DFT results

PBEsol predicts that Al1 Co2 Mn1 in Fm-3m has a DOS near E_F (about ±0.4 eV) of 0.716 states/eV per atom, a spin polarization ratio near the Fermi energy of 68.55 % and a highest spin magnetic moment among all atomic sites of 2.589 Bohr magnetons.
r²SCAN gives neutral C in an interstitial position in Ag5 O6 Pb2 in P-31m (calculated in a cell of 26 atoms) a DOS near E_F (about ±0.4 eV) of 0.114 states/eV per atom.
r²SCAN predicts that Ag3 Ba2 Mg1 Zn4 in C222 has a DOS near E_F (about ±0.4 eV) of 0.560 states/eV per atom.
PBEsol predicts that Br substituting for S in Ag1 S6 Ti3 in P-31c (sublattice concentration 1/24) has a DOS near E_F (about ±0.4 eV) of 0.456 states/eV per atom.
PBEsol gives Te substituting for Se in Ce1 H1 Se1 in P63/mmc (sublattice concentration 1/8) a DOS near E_F (about ±0.4 eV) of 2.213 states/eV per atom, a spin polarization ratio near the Fermi energy of 79.32 %, a total spin magnetic moment of the cell of 7.841 Bohr magnetons and a highest spin magnetic moment among all atomic sites of 0.818 Bohr magnetons.
r2SCAN+SOC predicts that Al substituting for Co in Co1 Hf1 Si1 in Pnma (25% Al-doped) has a DOS near E_F (about ±0.4 eV) of 0.502 states/eV per atom.
N12 gives a neutral Pd vacancy (10-fold site) in P1 Pd6 Sn2 in P31m (calculated in a cell of 27 atoms) a DOS near E_F (about ±0.4 eV) of 0.307 states/eV per atom.
PBEsol gives Nb2RhAl3 in P63/mmc a DOS near E_F (about ±0.4 eV) of 0.571 states/eV per atom.
HSE06 predicts that Sr2Zn3Al4Si in P-4m2 has a DOS near E_F (about ±0.4 eV) of 0.275 states/eV per atom.
HSEsol predicts that Sr3SbO6 in R-3 has a DOS near E_F (about ±0.4 eV) of 0.568 states/eV per atom.
GFN1-xTB (tight binding) predicts that Mo3ReSe8 in Imm2 (remark: doubtful: it relaxed to a cell whose proportions differ from the given one's by over 8%) has a DOS near E_F (about ±0.4 eV) of 0.279 states/eV per atom.
PBEsol gives C substituting for N (site 4 of 4) in N4 Ta3 Ti5 in P4mm (sublattice concentration 1/16) (remark: doubtful: the cells may differ in a second way, such as a distortion that only some of them made, so their differences needn't come from the stated change) a DOS near E_F (about ±0.4 eV) of 0.567 states/eV per atom.
r²SCAN gives Ge substituting for Ni in Ni1 Ti2 in Fd-3m (sublattice concentration 1/8) a DOS near E_F (about ±0.4 eV) of 1.159 states/eV per atom.
optB88-vdW gives PtSeTe in P21/m (remark: doubtful: it relaxed to a cell whose proportions differ from the given one's by over 8%) a DOS near E_F (about ±0.4 eV) of 0.343 states/eV per atom.
r²SCAN predicts that Pt substituting for Pd (next to 2 Pd, 6 Ru and 4 Ta) in Pd3 Ru3 Ta2 in Pmmm (sublattice concentration 1/12) has a DOS near E_F (about ±0.4 eV) of 0.661 states/eV per atom.
r2SCAN+SOC gives La6 Sb1 Sn1 in P4/mmm a DOS near E_F (about ±0.4 eV) of 1.159 states/eV per atom.
HSE06 predicts that CaScAu4Al2 in R-3m has a DOS near E_F (about ±0.4 eV) of 0.330 states/eV per atom.
HSE06 predicts that Cs1 In2 K1 Pb2 in P4mm (remark: doubtful) has a DOS near E_F (about ±0.4 eV) of 0.162 states/eV per atom.
PBEsol gives a neutral Mn vacancy in Co2 Mn1 Sn1 in P4/mmm (calculated in a cell of 32 atoms) a DOS near E_F (about ±0.4 eV) of 0.754 states/eV per atom, a spin polarization ratio near the Fermi energy of 23.96 %, a total spin magnetic moment of the cell of 33.19 Bohr magnetons and a highest spin magnetic moment among all atomic sites of 3.141 Bohr magnetons.
GAM predicts that Pd substituting for W in D019 WIr3 in P63/mmc (1 in 6) has a DOS near E_F (about ±0.4 eV) of 0.715 states/eV per atom.
rev-vdW-DF2 gives Bi substituting for Te in Hf1 Mo1 S2 Te2 in P-6m2 (12.5% Bi-doped) a DOS near E_F (about ±0.4 eV) of 0.467 states/eV per atom.
rev-vdW-DF2 gives a neutral Pt-on-La antisite (site 2 of 4) in La8Ru3Pt2 in P-1 (26-atom cell) a DOS near E_F (about ±0.4 eV) of 0.639 states/eV per atom.
PBEsol gives Cd substituting for Sn in Cu2 Sn1 in P4/nmm (sublattice concentration 1/8) a DOS near E_F (about ±0.4 eV) of 0.322 states/eV per atom.
r²SCAN predicts that CuAl2-type diiron boride has a DOS near E_F (about ±0.4 eV) of 0.467 states/eV per atom, a spin polarization ratio near the Fermi energy of -46.13 % and a highest spin magnetic moment among all atomic sites of 2.445 Bohr magnetons. Measurements on Fe2B (I4/mcm) find an ordered moment of 1.9 μB (tetragonal CuAl2-type, for Fe).
r2SCAN+SOC predicts that Ag substituting for Au (next to 2 Au, 3 In and 4 Sb) in Au4 In3 Sb1 in Pmm2 (sublattice concentration 1/16) has a DOS near E_F (about ±0.4 eV) of 0.324 states/eV per atom.
HISS predicts that a neutral Hf vacancy in HfTi3C2 in P63/mmc (48-atom cell) has a DOS near E_F (about ±0.4 eV) of 0.423 states/eV per atom.
HISS gives B4 Ta3 in Immm a DOS near E_F (about ±0.4 eV) of 0.220 states/eV per atom.
PBEsol gives a neutral Ge-on-Zr antisite in Zr2TaGe2 in P4/mbm (40-atom cell) a DOS near E_F (about ±0.4 eV) of 0.499 states/eV per atom.
r²SCAN gives Ga substituting for Sn in Sn1 Ti2 in Cmcm (sublattice concentration 1/12) a DOS near E_F (about ±0.4 eV) of 1.016 states/eV per atom.
r²SCAN gives Bi2 Ni1 O8 Pt1 in P2/m a DOS near E_F (about ±0.4 eV) of 0.189 states/eV per atom, a spin polarization ratio near the Fermi energy of -8.97 % and a highest spin magnetic moment among all atomic sites of 1.576 Bohr magnetons.
r2SCAN+SOC gives Cd substituting for Bi in Ca5Bi3 in P63/mcm (1 in 12) a DOS near E_F (about ±0.4 eV) of 0.321 states/eV per atom.
TM gives Al1 Ba2 Ga2 In5 in P-4m2 a DOS near E_F (about ±0.4 eV) of 0.317 states/eV per atom.